monoclinic C12H8AgN5O3 [C2] | rVV10 | directionally averaged hole effective mass (harmonic mean): 3.624 m₀
ordered LaCuAl<sub>0.5</sub>Ga<sub>2.5</sub> [Amm2], uniaxial strain ε = +2.4% along [001] | PET-OMat-S (machine-learned potential) | energy relative to the unstrained structure: 2.236 meV per atom | uniaxial tensile stress (negative in compression): 1.551 GPa
vanadium monoselenide [P6<sub>3</sub>/mmc], biaxially strained by +2.4% in the (10-10) plane, cell otherwise fixed | DFT-HSE06 (remark: not the ground state) | magnetization M: 1.50 μB per atom
CrBrI<sub>2</sub> [Amm2] | optPBE-vdW (remark: not the ground state; doubtful) | conduction-band effective mass: 0.88 m₀
LaYbH2O4 [Pm] | DFT-HSE06 | shortest bond length from Yb to its first coordination sphere: 2.246 angstrom | maximum distance from Yb to its first-shell neighbors: 2.448 angstrom
Ag<sub>5</sub>Li<sub>3</sub> [P4/mmm], biaxially strained by +1% in the (110) plane, cell otherwise fixed | DFT-r2SCAN | average nearest-neighbor distance: 2.844 angstrom | shortest bond length from Ag to its first coordination sphere: 2.781 angstrom | maximum distance from Ag to its first-shell neighbors: 2.930 angstrom
AuZn<sub>5</sub> [P4/mmm] | DFT-PBEsol | volume per atom: 14.6 Å3/atom
SrMnIn<sub>3</sub> [Pm-3m], uniaxial strain ε = +1% along [001] | DFT-r2SCAN | volume per atom: 27.6 Å3/atom
Cr4Al11 [P-1], at 4 GPa | DFT-r2SCAN (remark: doubtful: the cells may differ in a second way, such as a distortion that only some of them made, so their differences needn't come from the stated change) | volume per atom: 13.9 Å3/atom
aluminum nitride [R3m] | DFT-PBEsol | conduction-band effective mass: 0.46 m₀
brookite titanium dioxide [Pbca], ε<sub>biax</sub> = -1.5% in the (001) plane | CHGNet 0.3.0 (machine-learned potential) | volume per atom: 10.9 Å3/atom; vs experimental value: unstrained TiO2 (Pbca): volume 10.72 Å³/atom (diffraction)
MnRh<sub>2</sub>Al<sub>4</sub> [P4/mmm], lattice parameters set to MnRh<sub>2</sub>Cd<sub>4</sub> values | DFT-PBEsol | bulk modulus K: 44 GPa
Sr<sub>4</sub>Bi<sub>2</sub>S [I4/mmm] | DFT-PBEsol | volume per atom: 36.7 Å3/atom
digallium pentatelluride [Cmc2<sub>1</sub>] | r2SCAN+D3(BJ) | ΔH<sub>f</sub>: -0.28 eV/atom
Ca<sub>2</sub>AuCu<sub>4</sub>As<sub>3</sub> [P-4m2] | PET-OMAD-S (machine-learned potential) | Hill-averaged shear modulus G<sub>H</sub>: 21.55 GPa | VRH Young's modulus: 59.66 GPa | single-crystal elastic constant C11: 119.9 GPa | single-crystal elastic constant C12: 50.04 GPa | single-crystal elastic constant C13: 76.20 GPa | single-crystal elastic constant C33: 148.1 GPa
tantalum arsenide [Cmcm] | SevenNet-0 (machine-learned potential) | volume per atom: 17.3 Å3/atom
Zr<sub>4</sub>WMn<sub>5</sub> [P4/mmm], lattice parameters set to Ti<sub>4</sub>WMn<sub>5</sub> values | DFT-r2SCAN | magnetization M: 0.13 μB per atom
AsGa3N4 [Pmm2], on the lattice of InGa3N4 | DFT-r2SCAN | density of electronic states g(E) within roughly 0.2 eV on either side of the Fermi level: 0.105 states/eV per atom
ordered Cd<sub>0.5</sub>Zn<sub>0.5</sub>Se [P3m1], ε<sub>biax</sub> = -1.2% in the (0001) plane | DFT-PBEsol (remark: without LO-TO splitting) | highest Γ-point phonon frequency: 212 1/cm
TaSi [Cmmm] | DFT-r2SCAN | volume per atom: 15.6 Å3/atom
Sn4Se5S3 [Pm] | vdW-DF2 | volume per atom: 28.5 Å3/atom
Zn<sub>3</sub>CuS<sub>4</sub> [P-43m], uniaxial strain ∥ [111]: +3%, transverse dimensions constant | DFT-r2SCAN | density of electronic states g(E) within roughly 0.2 eV on either side of the Fermi level: 0.646 states/eV per atom | energy relative to the unstrained structure: 6.792 meV per atom | uniaxial tensile stress (negative in compression): 3.765 GPa
Ba<sub>3</sub>LiMg<sub>4</sub> [P4/mmm] | PET-MAD-S 1.6 (machine-learned potential) | Hill-averaged shear modulus G<sub>H</sub>: 8.83 GPa | VRH Young's modulus: 22.22 GPa | single-crystal elastic constant C11: 20.46 GPa | single-crystal elastic constant C12: 8.17 GPa | single-crystal elastic constant C13: 15.87 GPa | single-crystal elastic constant C33: 28.83 GPa
C<sub>6</sub>H<sub>2</sub>B<sub>2</sub>Cl<sub>2</sub>O<sub>4</sub> [P-1], at 1 gigapascals | rVV10 (remark: doubtful: two programs disagree under rVV10) | conduction-band effective mass: 1.69 m₀
ordered Mo<sub>0.75</sub>W<sub>0.25</sub>S<sub>3</sub> [Cm] | LC-ωPBE | onset energy of strong light absorption (abs. coeff. 10/μm): 6.406 eV | 589 nm reflectivity: 16.11 % | 589 nm refractive index: 2.341 | imaginary refractive index (589 nm): 0.000 | 193 nm refractive index: 3.553 | imaginary refractive index (193 nm): 0.157
zirconium germanate [P4/nbm], ε<sub>biax</sub> = -1% in the (001) plane | DFT-HSE06 | calculated band-gap energy: 5.44 eV
C<sub>16</sub>H<sub>6</sub>S<sub>6</sub> [C2/c], at 3 gigapascals | rVV10 | calculated band-gap energy: 1.09 eV
TlInAl<sub>2</sub>Po<sub>4</sub> [P4/nbm] | PET-MAD-S 1.6 (machine-learned potential) | ΔH<sub>f</sub>: -0.31 eV/atom
strontium pyroniobate [Cmc2<sub>1</sub>], uniaxial strain ε = -3% along [100] | SevenNet-0 (machine-learned potential) | energy relative to the unstrained structure: 6.545 meV per atom | uniaxial tensile stress (negative in compression): -4.268 GPa
C<sub>14</sub>H<sub>10</sub>N<sub>4</sub>O<sub>4</sub> [P-1], at 0.5 gigapascals | HSE06+D3 | maximum distance from N to its first-shell neighbors: 1.334 angstrom | volume strain ε<sub>V</sub>: -3.973 %
Ca5Au4Mg [P4/mmm], -1.2% uniaxial strain along [001] | DFT-PBEsol | density of electronic states g(E) within roughly 0.2 eV on either side of the Fermi level: 0.656 states/eV per atom | energy relative to the unstrained structure: 0.446 meV per atom | uniaxial tensile stress (negative in compression): -0.474 GPa
Co<sub>6</sub>In<sub>5</sub>Al [Cmmm] | DFT-HSE06 (remark: doubtful: it includes the strain energy of another functional's geometry) | ΔH<sub>f</sub>: 0.04 eV/atom